DFT results

The (100) surface of Ba2ZrS4 (I4/mmm) (12.3 Å film) was studied in LDA, where its electron affinity equals 3.95 eV.
Within LDA, neutral antisite gallium on the indium sublattice (GaIn) in In3AlGa2N6 (P31m, no. 157) (36-atom cell, from the pure elements) is found to have a defect formation energy of -1.44 eV.
Within PBE+D3, an ultrathin sheet of Bi2Sb2SeTe5 (Cm, no. 8) (1 layer) is found to have an ionization potential (IP) of 4.95 eV.
Within optB86b-vdW, a (10-10)-oriented surface of TaMoN2 (P-3m1, no. 164) (9.9 Å film) is found to have a workfunction of 4.46 eV.
Within r2SCAN, Cl substituting for N in Nb2CN (Imm2) (1 in 8) is found to have a mean density of states in a window of roughly ±0.4 eV centred on EF of 0.425 states/eV per atom.
MnFeGe4 (I422) was studied in PBEsol, where its volume per atom equals 13.9 Å³ per atom.
A (100)-oriented surface of Ni3Sn (Pmmn, no. 59) (10.5 Å film) was studied in MACE-MPA-0 (machine-learned potential), where its surface formation energy equals 1.53 J m-2.
A neutral Ge vacancy in GeSiO4 (Cmmm) (24-atom cell) was studied in PBE (remark: doubtful), where its net magnetic moment of the simulation cell (spin only) equals 0.368 μ_B and its largest local spin magnetic moment μ_spin equals 0.043 μ_B.
Within PW91, a (110)-oriented surface of GaAs (14.1 Å film) is found to have a calculated smallest valence-to-conduction band gap at the same k-point of 1.008 eV. Experiment gives bulk GaAs (zincblende, F-43m) a band gap of 1.42 eV (300 K, spectroscopic ellipsometry).
Substitutional sulfur on the selenium site (SSe) (site 2 of 4) in PtPd3Te4Se4 (P3m1, no. 156) (1 in 12) was studied in PBE, where its substitutional energy equals 0.26 eV.
Si was studied in r2SCAN, where its Voigt–Reuss–Hill shear modulus equals 68.21 GPa, its E_VRH equals 165.6 GPa, its c11 equals 167.0 GPa, its c12 equals 61.14 GPa, its c44 equals 80.82 GPa and its Poisson's ratio (Voigt–Reuss–Hill average) equals 0.214. Experimentally, Si (Fd-3m) has a shear modulus of 66.5 GPa, a Young's modulus of 160 GPa (diamond), a C11 of 165 GPa (cubic, single crystal, 298 K), a C12 of 64 GPa (cubic, single crystal, 298 K), a C44 of 80 GPa (single crystal, 300 K) and a Poisson's ratio of 0.22 (polycrystal, polysilicon).
SrCo2As2 (I4/mmm, no. 139) was studied in r2SCAN, where its mean density of states in a window of roughly ±0.2 eV centred on EF equals 0.559 states/eV per atom, its electron spin polarization in an energy window around EF equals 20.52 % and its largest local spin magnetic moment μ_spin equals 0.700 μ_B.
Within PBE, a (100)-oriented surface of CoNiGe2 (Pmn2_1, no. 31) (3.4 Å film) is found to have a workfunction of 4.49 eV.
Within r2SCAN, an ultrathin sheet of Sn2PtS3Se3 (Cm, no. 8) (2 layers) (remark: doubtful) is found to have an electron affinity of 4.68 eV.
Within PBEsol, zinc-blende GaBi is found to have a volume per atom of 31.7 Å³ per atom.
Within r2SCAN, the (010) surface of Hf2TiCN2 (Imm2) (4.5 Å film) is found to have a mean density of states in a window of roughly ±0.2 eV centred on EF of 0.457 states/eV per atom.